crystal & space group & system & theory & remark & result & experiment \\
\hline
brunogeierite (GeFe$_2$O$_4$) & - & - & DFT-PBEsol & - & electronic density of states near the Fermi level (within about 0.4 eV) 0.486 states/eV per atom; spin polarization ratio near the Fermi energy -98.64 %; maximum site-projected spin moment 3.573 μB & ordered moment 4.05 μB (for Fe, 1.8 K, neutron powder diffraction) \\
PbGe$_3$ & Cm, #8 & lattice parameters set to SnGe$_3$ values & DFT (r2SCAN) & - & electronic density of states near the Fermi level (within about 0.4 eV) 0.115 states/eV per atom & - \\
WNb$_3$S$_7$Se & P3m1, #156 & +1% biaxial strain in (0001), no Poisson relaxation & optB88-vdW & doubtful & electronic density of states near the Fermi level (within about 0.4 eV) 0.541 states/eV per atom & - \\
MnNi & P4/mmm, #123 & lattice parameters set to MnPd values & DFT (LDA) & - & electronic density of states near the Fermi level (within about 0.4 eV) 0.892 states/eV per atom; maximum site-projected spin moment 3.494 μB & - \\
HfV$_5$CN$_5$ & P3m1, #156 & biaxial ε$_∥$ = -3.6%, (0001) plane & DFT-PBE & - & electronic density of states near the Fermi level (within about 0.4 eV) 0.531 states/eV per atom; strain energy per atom 42.59 meV atom⁻¹; half-trace of the in-plane stress tensor (compression negative) -21.26 GPa & - \\
RuCoSi$_4$ & R-3m, #166 & under 16 GPa & DFT (LDA) & - & electronic density of states near the Fermi level (within about 0.4 eV) 0.357 states/eV per atom & - \\
Hf2ZrC3 & Cmmm & - & rev-vdW-DF2 & - & electronic density of states near the Fermi level (within about 0.4 eV) 0.138 states/eV per atom & - \\
Zr$_5$HfCN$_5$ & P3m1, #156 & - & DFT-PBE & - & electronic density of states near the Fermi level (within about 0.4 eV) 0.288 states/eV per atom & - \\
TiMo$_2$ReTe$_8$ & P-6m2, #187 & under 1 GPa & DFT (LDA) & - & electronic density of states near the Fermi level (within about 0.4 eV) 0.439 states/eV per atom & - \\
pyrite cobalt disulfide & - & spin polarisation off & DFT-PBE & - & electronic density of states near the Fermi level (within about 0.4 eV) 0.762 states/eV per atom & - \\
TiRuO$_4$ & Pmn2$_1$, #31 & uniaxial strain ε = -2.25% along [001] & DFT-PBE & doubtful & electronic density of states near the Fermi level (within about 0.4 eV) 0.430 states/eV per atom; spin polarization ratio near the Fermi energy -11.78 % & - \\
Sn$_2$S$_3$Se & P-3m1, #164 & lattice parameters set to Mo$_2$S$_3$Se values & r2SCAN+rVV10 & - & electronic density of states near the Fermi level (within about 0.4 eV) 0.343 states/eV per atom & - \\
HfNbTi$_2$O$_8$ & Pmmm, #47 & biaxial ε$_∥$ = -3.6%, (001) plane & DFT-PBEsol & - & electronic density of states near the Fermi level (within about 0.4 eV) 0.339 states/eV per atom; strain energy per atom 60.31 meV atom⁻¹; half-trace of the in-plane stress tensor (compression negative) -25.38 GPa & - \\
TaHf$_5$C$_4$Si$_2$ & P-3m1, #164 & - & DFT (LDA) & - & electronic density of states near the Fermi level (within about 0.4 eV) 0.264 states/eV per atom & - \\
Hf3NbO8 & Amm2 & - & DFT (r2SCAN) & doubtful: the average over energy may be far from the value at the Fermi level itself, and can even change the other way & electronic density of states near the Fermi level (within about 0.4 eV) 0.307 states/eV per atom & - \\
W$_3$Mo$_5$N$_8$ & P-6m2, #187 & -2.25% biaxial strain in (0001), no Poisson relaxation & DFT (r2SCAN) & - & electronic density of states near the Fermi level (within about 0.4 eV) 0.346 states/eV per atom; strain energy per atom 30.76 meV atom⁻¹; half-trace of the in-plane stress tensor (compression negative) -22.45 GPa & - \\
CoRu$_3$Si$_8$ & Pm-3m, #221 & - & DFT (r2SCAN) & - & electronic density of states near the Fermi level (within about 0.4 eV) 0.459 states/eV per atom & - \\
B$_6$N$_3$AsP$_2$ & Cm, #8 & biaxial ε$_∥$ = +1%, (001) plane & DFT (LDA) & - & electronic density of states near the Fermi level (within about 0.4 eV) 0.032 states/eV per atom & - \\
WMo₂ReS₈ & P3m1, No. 156 & - & DFT-PBE & - & electronic density of states near the Fermi level (within about 0.4 eV) 0.255 states/eV per atom & - \\
HfZr$_3$N$_4$ & C2/m, #12 & uniaxial strain ε = +1.2% along [100] & vdW-DF-cx & - & electronic density of states near the Fermi level (within about 0.4 eV) 0.312 states/eV per atom & - \\
ScRh$_6$C$_2$S$_2$ & Pm, #6 & biaxial ε$_∥$ = +2%, (100) plane & DFT-PBE & - & electronic density of states near the Fermi level (within about 0.4 eV) 0.642 states/eV per atom; strain energy per atom 4.939 meV atom⁻¹; half-trace of the in-plane stress tensor (compression negative) 2.581 GPa & - \\
W$_3$VS$_8$ & Imm2, #44 & uniaxial ε_[100] = +1%, ε$_⊥$ = 0 & PBE+D3(BJ) & - & electronic density of states near the Fermi level (within about 0.4 eV) 0.237 states/eV per atom; strain energy per atom 1.162 meV atom⁻¹; σ$_{uniaxial}$ (tensile > 0) 2.300 GPa & - \\
NbW$_3$S$_7$Se & P3m1, #156 & uniaxial ε_[1-100] = +2%, ε$_⊥$ = 0 & PBE+D3(BJ) & - & electronic density of states near the Fermi level (within about 0.4 eV) 0.191 states/eV per atom; strain energy per atom 4.580 meV atom⁻¹; σ$_{uniaxial}$ (tensile > 0) 4.256 GPa & - \\
Pt$_4$SSe$_4$Te$_3$ & P3m1, #156 & - & DFT-PBE & doubtful: the average over energy may be far from the value at the Fermi level itself, and can even change the other way & electronic density of states near the Fermi level (within about 0.4 eV) 0.317 states/eV per atom & - \\